Computed values

MnSb2O6 (P-31m) / PET-OMat-S (machine-learned potential) / volume: 12.7 Å³/atom; vs observed: volume 12.16 Å³/atom (298 K, diffraction)
BaCa3Te4 (P4/mmm, tetragonal) / r²SCAN+D4 / volume: 35.4 Å³/atom
L10 AuCu (P4/mmm), -1% uniaxial strain along [100] / EAM (force field) / volume: 14.1 Å³/atom; vs observed: unstrained AuCu (P4/mmm): volume 14.39 Å³/atom (diffraction)
Ni3Cu (P4/mmm, tetragonal) / MS2 / volume: 10.5 Å³/atom